Simulation summary

We ran r2SCAN on La₃HgO (Pm3̄m) and found that its atomic volume is 25.8 Å^3/atom.

When M'-LuTaO₄ (P2/c) (spin-unpolarized) is calculated with r2SCANh, the atomic volume is 11.8 Å^3/atom. Experimentally, LuTaO4 (P2/c) has a volume of 11.92 Å³/atom (diffraction).

When Gd2GaAsO7 (Imma) is calculated with r2SCAN, the atomic volume is 11.5 Å^3/atom.

When PrNi (Cmcm) is calculated with r2SCAN, the atomic volume is 22.3 Å^3/atom. Experimentally, it has a volume of 22.06 Å³/atom (diffraction).

When TaSbO₄ (P1̄) is calculated with r2SCAN, the atomic volume is 13.8 Å^3/atom. In experiments on TaSbO4 (Pnna), the volume is 13.37 Å³/atom (diffraction).

When GeSiTe3 (P-31m) is calculated with rev-vdW-DF2, the atomic volume is 28.9 Å^3/atom.

When Ba2ZnO3 (C2/c) is calculated with r2SCAN+rVV10, the atomic volume is 17.1 Å^3/atom. Measurements on it find a volume of 17.36 Å³/atom (diffraction).

We ran r2SCAN on SrPd (Cmcm) and found that its atomic volume is 27.1 Å^3/atom.

We ran r2SCAN+rVV10 on Mo₂TcSe₄ (P1̄) and found that its atomic volume is 21.4 Å^3/atom.

We ran r2SCAN on V₆MnGe (P4/mmm) and found that its atomic volume is 13.1 Å^3/atom.

We ran PBE0 on ZnCN2 (I-42d) and found that its atomic volume is 13.4 Å^3/atom. When it is measured, the volume is 13.16 Å³/atom (293 K, diffraction).

We ran r2SCAN on SrHg3 (P63/mmc) and found that its atomic volume is 27.2 Å^3/atom.

We ran r2SCAN+rVV10 on chalcopyrite ZnSnAs₂ and found that its atomic volume is 25.0 Å^3/atom. In experiments on ZnSnAs2 (I-42d), the volume is 25.04 Å³/atom (diffraction).

We ran r2SCAN on LaPdGa6 (P4/mmm) and found that its atomic volume is 19.0 Å^3/atom.

When LuNb₂B₄ (Immm) is calculated with r2SCAN, the atomic volume is 11.2 Å^3/atom.

When pyrochlore Y₂Ru₂O₇ is calculated with r2SCAN, the atomic volume is 11.9 Å^3/atom.

We ran r2SCAN on Nb₅Rh (C2/m) and found that its atomic volume is 17.2 Å^3/atom.

When SnV₂O₆ (P3̄1m) is calculated with r2SCAN, the atomic volume is 10.4 Å^3/atom.

We ran r2SCAN+rVV10 on Na₂PbO₂ (Pbcn) and found that its atomic volume is 16.8 Å^3/atom.

We ran r2SCAN on Ho₂W₂C₃ (C2/m) and found that its atomic volume is 14.5 Å^3/atom.

We ran r2SCAN+U on Cu₁₁O₂(AsO₄)₆ (P1̄) and found that its atomic volume is 11.4 Å^3/atom.

When Li4ScPd3 (Immm) is calculated with r2SCAN, the atomic volume is 15.2 Å^3/atom.

We ran r2SCAN+rVV10 on CoSn₂ (I4/mcm) and found that its atomic volume is 17.9 Å^3/atom. In the lab, it shows a volume of 18.42 Å³/atom (diffraction).

We ran r2SCAN+rVV10 on Sc₇Ga₂Te₂ (C2/m) and found that its atomic volume is 22.5 Å^3/atom.